Calculated properties

compound  space group  system  method  remark  calculated band gap [eV]  experimental value
BaCl8La2  #12  (100) surface plane, 8.4 Å film  PBE+D3(BJ)  -  3.97  -
magnesium silicon arsenide  -  (11-20) slab, about 10 Å thick (on the ordered crystal's own axes), with Bi for the outermost As  hybrid DFT (HSE06)  -  0.73  -
ordered Zr0.25Ti0.75O2  #1  -  DFT (PBE)  doubtful: the cells may differ in a second way, such as a distortion that only some of them made, so their differences needn't come from the stated change  2.35  -
body-centered cubic radium  -  -  DFT-LDA  -  0.00  -
Al2As2In2PSb  #25  -  PBE+D3(BJ)  -  0.54  -
barium monosilicide  -  (100) slab, about 8 Å thick  DFT (PBEsol)  -  0.00  -
Al2Ru  #225  (110) surface plane, 10.2 Å film  optB88-vdW  -  0.00  bulk Al2Ru (Fddd): band gap 0.3 eV (polycrystal, 95% dense, Arrhenius fit of resistivity above 500 K)
scheelite-type NaO4I  I41/a  -  GLLB-SC  -  4.72  -
ZnO  P42/mnm  -  DFT (PBE)  -  0.74  ZnO (wurtzite, P63mc): band gap 3.2 eV
ordered Hf0.5Zr0.5Se2  #12  2D sheet, 1 layer  PBE0@PBE  -  1.83  -
Li4AlTaO6  Amm2  -  HSE06@PBE  -  5.11  -
tetragonal hafnium(IV) oxide  -  -  HSE06@PBE  -  6.33  HfO2 (monoclinic, P21/c): band gap 5.8 eV
BaHgO2  R-3m  (11-20) surface, 8.4 Å film  HSE06@PBE  -  3.69  -
IrSi2Ti  #26  (010) surface plane, 4.6 Å film  DFT (PBEsol)  -  0.00  -
Pb2SeSnTe2  #164  -  hybrid DFT (HSE06)  -  0.56  -
CdPbS2  #166  -  PBE+D3  -  0.85  -
yttrium vanadate  #141  (100) surface plane, 10.7 Å film  hybrid DFT (HSE06)  -  4.30  bulk YVO4 (I41/amd): band gap 3.5 eV
Al2AsGaIn3P5  #1  -  HSE06@PBE  -  1.66  -
ordered AlP0.5As0.5  #160  (11-20) surface plane, 3.9 Å film  hybrid DFT (HSE06)  -  2.82  -
B4 magnesium monoxide  -  (10-10) surface plane, 5.7 Å film  DFT (PBE)  -  2.80  bulk MgO (Fm-3m): band gap 7.77 eV (reflectance)
scandium orthoaluminate perovskite  #62  -  hybrid DFT (HSE06)  -  6.55  -
CoFe3NiPd  #38  (010) surface plane, 3.6 Å film  DFT-LDA  -  0.00  -
ordered Cd0.5Zn0.5Te  #8  (010) surface plane, 6.6 Å film  DFT (PBE)  -  1.67  -
NbO4V  #44  (100) surface plane, 8.0 Å film  r²SCAN+rVV10  -  0.27  -
CdHgSeTe  #156  (11-20) surface plane, 9.1 Å film  HSEsol  -  1.75  -
CdMg2O3  #139  (110) surface plane, 4.4 Å film  PBE0@PBE  -  3.52  -
MgCdHg3S5  Imm2  -  PBE0  -  1.98  -
Al3AsIn2Sb4  #160  -  DFT (PBE)  -  0.00  -
marcasite-type ruthenium ditelluride  #58  -  rev-vdW-DF2  -  0.37  RuTe2 (Pa-3): band gap 0.39 eV (single crystal, optical absorption)
R-Nb2O5  C2/m  (100) surface, 19.3 Å film  HSE06@PBE  -  3.27  bulk Nb2O5 (amorphous): band gap 3.4 eV
As2S8TiZn  #5  -  hybrid DFT (HSE06)  -  1.23  -
BLiSe2  #156  (11-20) surface plane, 8.8 Å film  HSE06@PBE  -  2.18  -